Te4O9 in R-3, rhombohedral, bromine on the tellurium site (Br_Te) (6-fold site), on 1 of 8 sublattice sites by DD-PBE0 -> computed widest gap near the Fermi level 2.230 eV, computed gap between filled and empty levels 1.167 eV, net spin moment of the cell 0.996 μB, largest spin moment on one atom 0.172 μB
HfTaS2Se2 in P3m1, P substituting for S (next to 3 Hf), 1 in 8 by optB88-vdW (remark: doubtful: it includes the strain energy of another functional's geometry) -> substitution energy 2.2 eV
Sc3AuAl2 in P4/mmm, (110) surface, 9.6 Å film by r²SCAN -> mean distance to the nearest neighbour 2.857 Å, distance between the film's outermost nuclei 7.721 Å, shortest distance between two atoms 2.772 Å
niobium silicide NbSi in P213, cubic, (0 0 1) slab, film thickness 7.5 Å by WC -> density of states within about 0.2 eV of the Fermi level 0.602 states/eV per atom
Nb-Cu compound Nb2Cu, (001) film, ≈9 Å thick, Nb → Cr substitution at the outermost Nb sites by HISS (remark: doubtful) -> work function 4.3 eV
ZrSi2-type hafnium digermanide by r²SCAN -> volume 18 Å³ per atom [measured: volume = 18.03 Å³/atom (diffraction)]
magnesium copper phosphide MgCuP in F-43m, cubic by PBEsol -> energy of formation -0.4 eV per atom
Nb3WMo2 in Cmmm, (100) surface, 9.0 Å film by r²SCAN -> mean distance to the nearest neighbour 2.699 Å, distance between the film's outermost nuclei 6.868 Å, shortest distance between two atoms 2.677 Å